AgAlTe2 in I-42d (+1.5% biaxial strain in the (001) plane) was studied in SevenNet-l3i5+D3(BJ) (machine-learned potential), where its volume equals 30.3 A^3/atom. As measured, unstrained AgAlTe2 (I-42d) has a volume of 29.31 Å³/atom (diffraction).